In6As5Sb(010) [Cm], 13.1 Å thick / PBEsol / calculated minimum vertical band gap: 0.487 eV
NaSbSSe(11-20) [R3m], 10.2 Å thick / HSE06@PBE / calculated minimum vertical band gap: 1.625 eV
AlSb [F-43m], (110) surface, 13.1 Å film / HSE06@PBE / calculated minimum vertical band gap: 1.808 eV; vs observed: bulk AlSb (F-43m): smallest direct gap 2.22 eV (300 K, optical)
AlBN2(11-20) [R3m], 8.6 Å thick / HSE06@PBE / calculated minimum vertical band gap: 3.835 eV
Ga2PAs(11-20) [P3m1], 7.8 Å thick / HSE06@PBE / calculated minimum vertical band gap: 2.440 eV; vs observed: GaP0.5As0.5 (alloy, F-43m): smallest direct gap 2.04 eV (polycrystal, 1e+17 carriers per cm³, 300 K, electroreflectance)
HgZnS2 [R3m], (11-20) surface, 4.0 Å film / r²SCAN / calculated minimum vertical band gap: 2.206 eV
YAlO3 [R-3c] / HSE06@PBE / calculated minimum vertical band gap: 7.011 eV
CaPbF4 [P21/m] / PBEsol+D3 / calculated minimum vertical band gap: 4.939 eV
NaKCl2 [R-3m], (11-20) surface, 6.4 Å film / LDA / calculated minimum vertical band gap: 3.943 eV
In2Ga2AlP5 [Cm] / PBEsol / calculated minimum vertical band gap: 1.356 eV
Ga2AlAsSb2(010) [Imm2], 8.6 Å thick / HSE06@PBE / calculated minimum vertical band gap: 1.421 eV
thallium monoselenide(101) [I4/mcm], 5.2 Å thick / PBE / calculated minimum vertical band gap: 0.854 eV; vs observed: bulk TlSe (I4/mcm): smallest direct gap 1.05 eV (along c, polarised optical measurement)
Cd2Hg2S3Se [P3m1] / HSE06 / calculated minimum vertical band gap: 0.853 eV
1T-hafnium disulfide [P-3m1], 2D sheet, 3 ML / rVV10 / calculated minimum vertical band gap: 1.937 eV
Sn2S3Se [C2/m], sheet, 2 layers / HSE06@PBE / calculated minimum vertical band gap: 1.710 eV
K2CdZnBi2(11-20) [P-6m2], 7.2 Å thick / HSE06 / calculated minimum vertical band gap: 0.770 eV
Ga3AsN2 [Cmc2_1] / HSE03 / calculated minimum vertical band gap: 2.179 eV
InGaNAs, (11-20) thin film, ≈8-Å-thick layer with the outermost As substituted by Sb, indices in the ordered crystal's lattice basis / HSE06 / calculated minimum vertical band gap: 0.996 eV
BO2N [Pmm2] / HSE06@PBE / calculated minimum vertical band gap: 2.453 eV
CdBiO2Br(010) [P2_1/m], 4.2 Å thick / PBE+D3(BJ) / calculated minimum vertical band gap: 3.058 eV
Ga2AsSb(11-20) [P3m1], 4.2 Å thick / HSE06+D4 / calculated minimum vertical band gap: 2.164 eV; vs observed: bulk GaAs0.5Sb0.5 (alloy, F-43m): band gap 0.81 eV
GaAlN2 [Cm], (010) surface, 7.9 Å film / HSE06@PBE / calculated minimum vertical band gap: 3.507 eV
α-GeTe [R3m], (11-20) surface, 10.4 Å film / PBEsol / calculated minimum vertical band gap: 0.572 eV
MgCdSSe(11-20) [P3m1], 4.2 Å thick / PBEsol / calculated minimum vertical band gap: 2.768 eV